Calculated properties

At the HSE12s level, Y2CrN (R-3m) shows a lowest optical phonon frequency at Γ (imaginary shown as negative) of 66.47 1/cm.

According to DD-r2SCANH, Au3VSe4 (No. 215) has a theoretical band gap Eg of 1.34 eV.

According to DFT-LDA, Sr2CN2BrI (No. 8) (remark: doubtful: it includes the strain energy of another functional's geometry) has a formation energy from the elements of -1.57 eV atom⁻¹.

According to GGA-PBEsol, Ti6PtAl2 (No. 189) (remark: without LO-TO splitting) has a highest optical phonon frequency at Γ of 368 1/cm.

According to GW (G0W0 from r2SCAN), Ga2BAs2Sb (No. 44) has a theoretical direct gap Eg,dir of 1.953 eV.

According to Hartree-Fock+SOC, alpha-yttrium sulfofluoride (No. 129) has a volume of 17.2 Å^3/atom. As measured, YSF (P63/mmc) has a volume of 19.88 Å³/atom (diffraction).

At the r²SCAN level, CaAg2Ge2 (I4/mmm) (-1% uniaxial strain along [110]) shows a volume of 20.3 Å^3/atom. When unstrained CaAg2Ge2 (I4/mmm) is measured, the volume is 20.49 Å³/atom (diffraction).

At the HSE level, MgRhPdGa (No. 216) shows a bulk modulus B of 153 GPa.

At the r²SCAN level, SrMn2NAs (No. 63) shows a bulk modulus B of 71 GPa.

According to r²SCAN, NbAl7 (No. 225) (remark: doubtful: two programs disagree under PBEsol) has a ρ(300 K) of 39.4 μΩ cm.

At the r²SCAN level, LiZrIrSn (No. 216) shows a lowest optical phonon frequency at Γ (imaginary shown as negative) of 151.1 1/cm, an average electronic part of the relative permittivity of 15.67, an isotropically averaged refractive index n(λ → ∞) of 3.959 and a refractive index difference ne − no of 0.000.

According to optB86b-vdW, TeSe2 (No. 12) (ε_[001] = +1%, uniaxial) (remark: doubtful: it relaxed to a cell whose proportions differ from the given one's by over 8%; without LO-TO splitting) has a highest optical phonon frequency at Γ of 168 1/cm.

At the GGA-PBEsol level, CdIn2Se4 (P-42m) (remark: without LO-TO splitting) shows a highest optical phonon frequency at Γ of 210 1/cm.

At the TM level, TaNb2Cr2Mo (No. 65) ((010)-plane biaxial strain: -1.2%) shows a density of states N(E) averaged over approximately EF ± 0.2 eV of 0.776 states/eV per atom, a strain energy Es of 5.352 meV/atom and a mean in-plane stress σ∥ (positive = tensile) of -4.479 GPa.

At the r²SCAN level, Ag2ZnPbTe4 (No. 121) shows a density of states N(E) averaged over approximately EF ± 0.2 eV of 0.300 states/eV per atom.

At the SevenNet-l3i5 (machine-learned potential) level, Ba2HfO4 (No. 55) shows a bulk modulus B of 98 GPa.